First-principles data

Ca4Bi2O in I4/mmm was studied in G0W0 with spin-orbit coupling, where its calculated band gap equals 1.49 eV.
BaCdOTe in P63mc was studied in HSE06+D3, where its calculated band gap equals 2.65 eV.
In the lab, AuRbI3 (C2/m) shows a band gap of 1.11 eV (distorted double perovskite, monoclinic, powder absorption spectroscopy). AuRbI3 in C2/m was studied in r²SCAN+rVV10, where its calculated band gap equals 0.58 eV.
La2B4O9 in P-1 was studied in HSE, where its calculated band gap equals 6.89 eV.
Within HSE, V16YLu15O64 in I-4m2 is found to have a calculated band gap of 4.48 eV.
Within r²SCAN, PbCu2Tm2 in Cmmm (remark: 4f levels left out) is found to have a calculated band gap of 0.00 eV.
Within r²SCAN+rVV10, CdAl4As4S in Cm is found to have a calculated band gap of 2.01 eV.
Ag3Mn2 in P4/m was studied in r²SCAN, where its calculated band gap equals 0.00 eV.
Within HSE, PtAgPS2 in Cmc21 is found to have a calculated band gap of 0.91 eV.
Al7ScN8 in Cm was studied in DD-r²SCANH, where its calculated band gap equals 6.25 eV.
Mg2SeS in I-42d was studied in r²SCAN, where its calculated band gap equals 3.64 eV.
Hf2Zr2Al3 in P6/mmm was studied in r²SCAN, where its calculated band gap equals 0.00 eV.
ZnAl2GeN4 in I-42m was studied in HSE, where its calculated band gap equals 4.25 eV.
Experimentally, Cu2O (Pn-3m) has a band gap of 2.17 eV (0 K, direct). cuprite (cuprous oxide) was studied in r²SCAN, where its calculated band gap equals 0.77 eV.
Within r²SCANh, MoSn7O16 in P-1 is found to have a calculated band gap of 1.10 eV.
PtSr8Si2O14 in C2 was studied in HSE, where its calculated band gap equals 4.04 eV.
AuHf3C2 in P63/mmc was studied in HSE, where its calculated band gap equals 0.00 eV.
MgGaH5 in Pnma was studied in HSE, where its calculated band gap equals 4.85 eV.
Measurements on CaGa2S4 (orthorhombic, Fddd) find a band gap of 4.2 eV. calcium thiogallate (CaGa2S4) in Cccm was studied in HSE, where its calculated band gap equals 3.79 eV.
Within r²SCAN, Cd2GeP4 in Pnma is found to have a calculated band gap of 0.86 eV.
Ge4SeS3 in P-1 was studied in r²SCAN, where its calculated band gap equals 1.32 eV.
In experiments on Mg3As2 (cubic, Ia-3), the band gap is 2.6 eV. Within HSE, trigonal magnesium arsenide is found to have a calculated band gap of 1.53 eV.
K2TeI2Cl4 in I4/m was studied in HSE, where its calculated band gap equals 2.45 eV.
Within HSE, TbNaSe2 in R-3m (remark: 4f levels left out) is found to have a calculated band gap of 2.60 eV.
In experiments on Bi2SrO6 (P-31m), the optical gap is 1.93 eV (diffuse reflectance). Bi2SrO6 in P-31m was studied in HSE, where its calculated band gap equals 2.79 eV.
SrBa3Sb2O9 in P-1 was studied in HSE, where its calculated band gap equals 5.13 eV.
As measured, ZnFe2O4 (Fd-3m) has a band gap of 1.92 eV (spinel). spinel zinc ferrite in Fd-3m was studied in HSE, where its calculated band gap equals 3.27 eV.
Zn8Mg24Te31Se in R3m was studied in HSEsol, where its calculated band gap equals 2.69 eV.
Within HSE, Zn2Si2AsP3 in C2 is found to have a calculated band gap of 1.90 eV.
As measured, Cu2MgSiS4 (Pmn21) has a band gap of 3.2 eV (powder, UV/Vis/NIR diffuse reflectance). Cu2MgSiS4 in Pmn21 was studied in DD-r²SCANH with spin-orbit coupling, where its calculated band gap equals 3.43 eV.
Within HSE, MoLiS2 in P-1 is found to have a calculated band gap of 1.62 eV.
Measurements on Sb4Se3S3 (alloy, Pnma) find a band gap of 1.33 eV (nanostructure, optical absorption). Sb4Se3S3 in P21/m was studied in HSE, where its calculated band gap equals 1.53 eV.